Compound; Space group; Case; Method; Remark; Result; expt.
imiterite (Ag2HgS2); P21/c; -; PET-MAD-S 1.6+D3(BJ) (machine-learned potential); -; volume 20 Å³ per atom; volume 20.34 Å³/atom (diffraction)
Li3TbBi2; P-3m1; -; r2SCAN meta-GGA; -; volume 23 Å³ per atom; volume 22.48 Å³/atom (200 K, diffraction)
CuGaBr4; I-4; -; DFT (PBEsol); -; energy of formation -0.8 eV per atom; -
Y3GaS6; Cmc21; Sn dopant on a Ga site, 1 in 4; r2SCAN+D3(BJ)-ATM; -; "net spin moment of the cell 1 μB; largest spin moment on one atom 0.212 μB"; -
FrKI2 (10-10) surface; R-3m; 12.0 Å film; HISS; -; ionization potential 5.5 eV; -
Hf2Zr2S7Te; Pm; Ta dopant on a Zr site (next to 4 S and 2 Te), 1 in 4; r2SCAN+D3(BJ); -; density of states within about 0.4 eV of the Fermi level 0.254 states/eV per atom; -
2H-Ag; -; substitutional Nb atom, 1 in 36; r2SCAN meta-GGA; -; substitution energy 2.1 eV; -
VIr2 (101) surface; I41/amd; 7.4 Å film; vdW-DF2; -; computed band gap 0.0 eV; -
Be2Hf; P6/mmm; neutral interstitial N atom, 36-atom cell, Hf-rich; r2SCAN meta-GGA; -; defect formation energy -2.2 eV; -
NbCr2Se6; C2/m; -; vdW-DF2; -; "density of states within about 0.2 eV of the Fermi level 0.387 states/eV per atom; spin polarisation near the Fermi level 49.93 %; largest spin moment on one atom 2.664 μB"; -
La8As5S3; R-3m; neutral La self-interstitial, 32-atom cell; OFR2; -; density of states within about 0.4 eV of the Fermi level 0.430 states/eV per atom; -
PbCd3Se4; I-42m; -; DFT (PBEsol); -; "mean electronic relative permittivity 7.577; long-wavelength refractive index (mean over directions) 2.753"; -
HfNb2Te6; C2/m; sheet, 1 layer; r2SCAN+D3(BJ); -; energy of formation -0.5 eV per atom; -
V3Mn2Fe; P4/mmm; (110) surface, 8.0 Å film; r2SCAN meta-GGA; doubtful; "density of states within about 0.2 eV of the Fermi level 0.700 states/eV per atom; spin polarisation near the Fermi level -22.04 %; largest spin moment on one atom 3.450 μB"; -
CaInGaF6; P312; -; HISS; -; "computed widest gap near the Fermi level 5.439 eV; computed gap between filled and empty levels 5.439 eV"; -
NiSnBi (11-20) surface; R-3m; 6.4 Å film; HSE06 hybrid DFT; -; work function 4.6 eV; -
SrAgCrSe3; P21/m; neutral antisite Se on the Ag sublattice, 24-atom cell, from the pure elements; HSE06 hybrid DFT; doubtful: it includes the strain energy of another functional's geometry; defect formation energy 1.7 eV; -
CaZn; Cmcm; -; r2SCAN meta-GGA; -; density of states within about 0.4 eV of the Fermi level 0.719 states/eV per atom; -
In6GaPAs6; P1; neutral In-site vacancy (site 4 of 6), 42-atom cell; DFT (PBEsol); doubtful: it relaxed to a cell whose proportions differ from the given one's by over 8%; "net spin moment of the cell 0.133 μB; largest spin moment on one atom 0.026 μB"; -
Li2PtH6; Fm-3m; (111) surface, 11.4 Å film; HISS; -; ionization potential 7.3 eV; -
Ba2In (010) surface; Pnma; 5.8 Å film; r2SCAN meta-GGA; -; surface energy 0.3 J/m²; -
SnSeTe (010) surface; Pnma; 6.0 Å film; r2SCAN meta-GGA; -; surface energy 0.3 J/m²; -
LaSb5O12; R-3m; Bi substituting for Sb (6-fold site), 1 in 10; r2SCAN meta-GGA; doubtful; substitution energy 2.7 eV; -
SrPt3Al2; P6/mmm; Si dopant on an Al site, 25% Si; MS-PBEl; doubtful; density of states within about 0.4 eV of the Fermi level 0.293 states/eV per atom; -